Simulation summary

Within rVV10, a sheet of MnFeP2Te6 in R3 (1 layer) is found to have an avg. NN distance rNN of 2.542 Å, a thickness d from the bottommost to the topmost atom of 3.187 Å and a length of lattice vector a of 6.850 Å.
an ordered In0.5Al0.5N(11-20) slab in P3m1 (5.0 Å slab) was studied in PET-MAD-S 1.6 (machine-learned potential), where its surface energy equals 1.70 J/m^2.
Within SCAN, La_{Zr} in barium zirconium tin oxide Ba2ZrSnO6 in P4/mmm (1/4 substitution) is found to have a calculated largest Eg near the Fermi energy of 3.940 eV and a calculated HOMO-LUMO energy gap ΔEHL of 0.000 eV. Experiment gives undoped BaZr0.5Sn0.5O3 (alloy, Pm-3m) a band gap of 4.2 eV (UV-vis diffuse reflectance at room temperature).
In_{Cd} (site 1 of 2) in cadmium titanium tin oxide Cd2TiSnO6 in R3 (1/8 substitution) was studied in PBEsol, where its ΔE_sub equals -0.06 eV.
A sheet of α-TiNBr in Pmmn (2 layers) was studied in HSE06, where its calculated minimum vertical band gap equals 1.611 eV.
Within revPBE, an ultrathin sheet of orthorhombic GeS in Pnma (number of layers: 1) is found to have a valence band maximum below the vacuum level of 4.91 eV. As measured, GeS (orthorhombic layered, Pnma) has an ionisation energy of 5.74 eV (XPS).
A (100)-oriented surface of hafnium oxide HfO2 in P4_2/nmc (9.0 Å slab) was studied in revPBE, where its calculated E_gap equals 3.13 eV. In experiments on HfO2 (phase not stated), the band gap is 6.0 eV (gate dielectric).
Within revPBE, TaW2N3 in R32 (under +2% of biaxial strain in the (0001) plane) is found to have an electronic DOS in a window of about ±0.4 eV centered on the Fermi energy of 0.467 states/eV per atom.